Simulation summary

Al<sub>2</sub>AgTi (I-4m2) by GGA-PBEsol => lattice constant a 3.887 Å, lattice constant c 8.454 Å, density 5.453 g/cm³, mean distance to the nearest neighbour 2.748 Å
breithauptite (NiSb) (P6<sub>3</sub>/mmc), uniaxial strain ∥ [0001]: +3% by GGA-PBEsol => lattice constant a 3.882 Å, lattice constant c 5.224 Å, density 8.792 g/cm³, mean distance to the nearest neighbour 2.594 Å, shortest distance from Sb to its first shell of neighbours 2.594 Å, longest distance from Sb to its first shell of neighbours 2.594 Å [measured: unstrained NiSb (NiAs type, P63/mmc): a = 3.92, c = 5.11 Å; unstrained NiSb (breithauptite, P63/mmc): density = 8.639 g/cm³ (X-ray density)]
phase III KNO<sub>3</sub>, at 16 GPa by GGA-PBEsol => lattice constant a 5.111 Å, lattice constant c 6.874 Å, density 3.239 g/cm³, mean distance to the nearest neighbour 1.508 Å, shortest distance from O to its first shell of neighbours 1.250 Å, longest distance from O to its first shell of neighbours 1.250 Å [measured: KNO3 (Pnma) at ambient pressure: density = 2.1 g/cm³ (specific gravity); KNO3 (R3m) at ambient pressure: a = 5.433, c = 8.825 Å (single crystal, 123 K, single-crystal X-ray diffraction)]
B1 ZrN, at 10 GPa by GGA-PBEsol => lattice constant a 4.500 Å, density 7.669 g/cm³, mean distance to the nearest neighbour 2.250 Å, shortest distance from Zr to its first shell of neighbours 2.250 Å, longest distance from Zr to its first shell of neighbours 2.250 Å, change in volume -3.391 % [measured: ZrN (fcc, Fm-3m) at ambient pressure: a = 4.577 Å, density = 7.09 g/cm³]
TaNi2 (I4/mmm), +1% uniaxial strain along [110] by GGA-PBEsol => lattice constant a 3.149 Å, lattice constant c 7.772 Å, density 12.86 g/cm³, mean distance to the nearest neighbour 2.564 Å, shortest distance from Ta to its first shell of neighbours 2.564 Å, longest distance from Ta to its first shell of neighbours 2.593 Å [measured: unstrained TaNi2 (I4/mmm): a = 3.16, c = 7.95 Å (diffraction)]
Ga<sub>2</sub>Y (P6/mmm), +3.6% (0001) biaxial strain by GGA-PBEsol => lattice constant a 4.310 Å, lattice constant c 3.738 Å, density 6.306 g/cm³, mean distance to the nearest neighbour 2.696 Å, shortest distance from Y to its first shell of neighbours 3.112 Å, longest distance from Y to its first shell of neighbours 3.112 Å [measured: unstrained Ga2Y (P6/mmm): a = 4.197, c = 4.094 Å (polycrystal, powder X-ray diffraction)]
zinc-blende InAs (F-43m) by GGA-PBEsol => lattice constant a 6.088 Å, density 5.585 g/cm³, mean distance to the nearest neighbour 2.636 Å, shortest distance from As to its first shell of neighbours 2.636 Å, longest distance from As to its first shell of neighbours 2.636 Å [measured: a = 6.06 Å (300 K), density = 5672 kg/m³ (cubic -43m)]
alpha-GeTe, -2% (0001) biaxial strain by GGA-PBEsol => lattice constant a 4.077 Å, lattice constant c 10.67 Å, density 6.496 g/cm³, mean distance to the nearest neighbour 2.801 Å, shortest distance from Ge to its first shell of neighbours 2.801 Å, longest distance from Ge to its first shell of neighbours 3.114 Å [measured: unstrained GeTe (R3m): density = 6.2 g/cm³; unstrained GeTe (rhombohedrally distorted NaCl type, R3m): a = 4.19, c = 10.6 Å]
rock-salt SrS (Fm-3m) by GGA-PBEsol => lattice constant a 5.977 Å, density 3.724 g/cm³, mean distance to the nearest neighbour 2.988 Å, mean distance from S to its 6 nearest neighbours 2.988 Å [measured: a = 6.02 Å (cubic), density = 3.643 g/cm³]
Zr<sub>2</sub>CN (P4/mmm) by GGA-PBEsol => lattice constant a 3.262 Å, lattice constant c 4.615 Å, density 7.050 g/cm³, mean distance to the nearest neighbour 2.307 Å
Nb (Im-3m), at 10 GPa by GGA-PBEsol => lattice constant a 3.216 Å, density 9.280 g/cm³, mean distance to the nearest neighbour 2.785 Å, shortest distance from Nb to its first shell of neighbours 2.785 Å, longest distance from Nb to its first shell of neighbours 2.785 Å, change in volume -4.915 % [measured: Nb (Im-3m) at ambient pressure: density = 8.57 g/cm³ (at STP); Nb (bcc, Im-3m) at ambient pressure: a = 3.3 Å (273 K)]
θ-CuAl<sub>2</sub>, at 1.5 GPa by GGA-PBEsol => lattice constant a 5.970 Å, lattice constant c 4.810 Å, density 4.553 g/cm³, mean distance to the nearest neighbour 2.500 Å, shortest distance from Cu to its first shell of neighbours 2.405 Å, longest distance from Cu to its first shell of neighbours 2.547 Å [measured: CuAl2 (θ, tetragonal, I4/mcm) at ambient pressure: density = 4.34 g/cm³; CuAl2 (tetragonal, I4/mcm) at ambient pressure: a = 6.052, c = 4.878 Å]